C2H9P2O6N (P-1): theory against experiment

Volume. Calculations give 8.69 Å³/atom with r2SCAN+rVV10. Experiment gives 9.01 Å³/atom (296 K, diffraction).